Computed values

K2InBiCl6 in R3 by HSE06 hybrid DFT -> calculated band gap Eg 3.11 eV
vacancy-ordered double perovskite caesium hexachloroplumbate(IV), at the lattice parameters of Cs2GeCl6 by HSE06 hybrid DFT -> calculated band gap Eg 2.73 eV
CuC2NH2Br in P-1, biaxially strained by +2.4% in the (010) plane, cell otherwise fixed by HLE16 -> calculated band gap Eg 1.29 eV
NiAg2Sn2 in P-6m2, on the lattice of NiCu2Sn2 by HSE06 hybrid DFT -> calculated band gap Eg 0.00 eV
ZrSSe in P3m1, at 1.5 GPa by PBE0 -> calculated band gap Eg 1.81 eV; vs expt.: ZrSSe (alloy, P-3m1) at ambient pressure: band gap 1.32 eV (optical absorption)
Na2MgHgF6 in R3 by QSGW -> calculated band gap Eg 8.52 eV
Sc3GaAlN5 in I4mm by MS-B86bl -> calculated band gap Eg 0.68 eV
La4SnSe2S in I4/mmm by r2SCAN meta-GGA -> calculated band gap Eg 0.00 eV
ZrCu2 in P21/m, on the lattice of ZrGe2 by HSE06 hybrid DFT -> calculated band gap Eg 0.00 eV
Cd2GeSiAs4 in I-4 by DFT-LDA -> calculated band gap Eg 0.22 eV
As2OS2 in P1 by r²SCAN+D4 -> calculated band gap Eg 1.27 eV
ScIn2N3 in P-3m1, -2.25% biaxial strain parallel to (0001) by HSE06 hybrid DFT -> calculated band gap Eg 2.32 eV
Ta5Mo2 in I4/mmm by OFR2 -> calculated band gap Eg 0.00 eV
Cs2CdHgSb2 in P-6m2, at the lattice parameters of Rb2CdHgSb2 by HSE03 -> calculated band gap Eg 0.00 eV
Li5Se in P-62m, at the lattice parameters of Ag5Se by vdW-DF2 -> calculated band gap Eg 0.00 eV
Ga5Al2SbAs6 in R3m, +1% axial strain in the [11-20] direction by HISS+SOC -> calculated band gap Eg 0.70 eV
Ba3FeBi2O9 in P-3m1, applied [11-20]–[1-100] shear of +4.5% by HISS -> calculated band gap Eg 0.00 eV
Li4SSe in P4/mmm by B1WC -> calculated band gap Eg 3.83 eV
CsAgPo in P4/nmm, +2% biaxial strain in the (001) plane by TASK -> calculated band gap Eg 1.64 eV
1T-hafnium disulphide in P-3m1 by QSGW -> calculated band gap Eg 2.25 eV; vs expt.: band gap 1.7 eV
Pt2Pd2Zn in Immm by r²SCAN+D3(BJ) -> calculated band gap Eg 0.00 eV
As3BN4 in P-43m, at the lattice parameters of In3BN4 by rev-vdW-DF2 -> calculated band gap Eg 0.00 eV
anosovite-type tritantalum pentanitride by HSE06 hybrid DFT -> calculated band gap Eg 2.26 eV
Be3CdZn3Se7 in R3m, at the lattice parameters of Be3CdZn3S7 by HSE06 hybrid DFT -> calculated band gap Eg 2.36 eV